According to r2SCAN, Y6ScGaN8 (C2/m) has a theoretical smallest direct gap of 1.041 eV. At the PBE level, aluminum antimonide (+1.5% biaxial strain in the (111) plane) shows a strain energy of 4.599 meV/atom and a half-trace of the in-plane stress tensor (compression negative) of 1.577 GPa. According to r2SCAN, a free-standing 2D crystal of BiScSeTe2 (+4.8% uniaxial strain along a shortest lattice vector, other dimensions held) has a valence band maximum below the vacuum level of 5.74 eV. According to PBEsol, niobium(V) oxide (Pbam, No. 55) (+0.5% uniaxial strain along [010]) has a volume of 17.3 A^3/atom. Experimentally, unstrained Nb2O5 (C2/c) has a volume of 11.91 Å³/atom (diffraction). At the HSE06@PBE level, LaLuSe3 (P2_1/m, No. 11) shows a theoretical electronic band gap of 2.28 eV. According to revTPSS, HfZr2S6 (P-3m1, No. 164) (-4.5% biaxial strain in the (0001) plane) has a strain energy of 37.23 meV/atom and a half-trace of the in-plane stress tensor (compression negative) of -2.773 GPa. According to RPBE, TaNbC2 (P-6, No. 174) (on the lattice of TaNbN2) has a density of states within about 0.4 eV of the Fermi energy of 0.579 states/eV per atom. At the AM05 level, lanthanum cobalt manganite (Fm-3m, No. 225) (remark: doubtful) shows a density of states within about 0.2 eV of the Fermi energy of 0.204 states/eV per atom and an electron spin polarization in an energy window around E_F of 8.57 %. According to PBEsol, SnGeO4 (Cmmm) (-1% biaxial strain in the (001) plane) (remark: without LO-TO splitting) has a maximum zone-center phonon frequency (no LO-TO splitting) of 792 cm^-1. At the TPSS level, LiScZn2O4 (P4/mmm) shows a density of states within about 0.4 eV of the Fermi energy of 0.051 states/eV per atom. According to PBEsol, NbMnCoGa (F-43m) has a total density of states (TDOS) at E_F of 0.100 states/eV per atom, a VRH shear modulus G of 106.2 GPa, a Young's modulus E in the Hill approximation of 275.4 GPa, a C11 of 352.3 GPa, a C12 of 162.6 GPa and a C44 of 114.5 GPa. At the PET-MAD-S 1.6+D3(BJ) (machine-learned potential) level, Cd2Hg2SeTe3 (Cm, No. 8) shows a wavenumber of the lowest-lying optical phonon at the Brillouin zone centre (negative if imaginary) of 13.71 cm^-1. At the PBEsol0 level, YSc2Al2N5 (Imm2) shows a theoretical smallest direct gap of 2.651 eV. At the PBEsol0 level, Mg2STe (P3m1, No. 156) shows a theoretical electronic band gap of 2.92 eV. At the r2SCAN level, Cd3O2Se (P-3m1) shows a theoretical density of 7.682 g cm⁻³, a ⟨d_NN⟩ of 2.479 Å, a unit-cell parameter a of 3.567 Å, a c lattice constant of 8.791 Å and an average Cd-site bond length (6 nearest neighbors) of 2.537 Å. According to PBE, zinc-blende aluminium phosphide (F-43m, No. 216) has a direction-averaged optical dielectric constant of 8.080, a long-wavelength index of refraction (isotropic average) of 2.842 and a birefringence (n_e − n_o) of 0.000. Experimentally, AlP (F-43m) has an electronic permittivity of 7.5 (zinc-blende) and a refractive index of 3 (zincblende, at 500 nm). At the HSEsol level, Zr11VO24 (Pmm2, No. 25) (+1% biaxial strain in the (001) plane) shows a maximum local spin moment of 0.778 μB. At the LDA level, a free-standing 2D crystal of BiSb3Se6 (remark: doubtful: the cells may differ in a second way, such as a distortion that only some of them made, so their differences needn't come from the stated change) shows a conduction band minimum below the vacuum level of 4.01 eV. According to PET-OMat-S+D3(BJ) (machine-learned potential), CdHgSeTe (Pmm2, No. 25) has a formation energy from the elements of -0.27 eV atom⁻¹. At the PBEsol level, neodymium cuprate (I4/mmm, No. 139) (+0.75% biaxial strain in the (001) plane) shows a unit-cell parameter a of 3.921 Å, a c lattice constant of 11.70 Å, a theoretical density of 7.684 g cm⁻³, a ⟨d_NN⟩ of 2.157 Å, a min. Nd–1NN distance of 2.304 Å and a longest Nd–neighbour distance in the first coordination sphere of 2.603 Å. In experiments on unstrained Nd2CuO4 (T' (Nd2CuO4 type), I4/mmm), a = 3.945, c = 12.174 Å (polycrystal, oxygen content 3.95 by TGA, powder XRD). In experiments on unstrained Nd2CuO4 (tetragonal, I4/mmm), the density is 7.3 g/cm³. According to PBE, CaPbZrTiO6 (Pm, No. 6) (+3% biaxial strain in the (010) plane, other dimensions held) (remark: doubtful) has a CBM effective mass of 1.09 m₀. According to RPBE+U, La2ScAlO6 (P4/mmm, No. 123) (at 3 GPa) has a theoretical electronic band gap of 3.00 eV. According to PET-OMat-S (machine-learned potential), ThCoZn4 (Cmcm, No. 63) has a wavenumber of the lowest-lying optical phonon at the Brillouin zone centre (negative if imaginary) of 37.76 cm^-1. At the PBE level, cesium hexafluoroarsenate (R-3, No. 148) shows a theoretical density of 3.501 g cm⁻³, a ⟨d_NN⟩ of 1.969 Å, a c lattice constant of 8.173 Å and an average As-site bond length (6 nearest neighbors) of 1.789 Å. As measured, it has c = 8.05 Å (single crystal, single-crystal X-ray diffraction).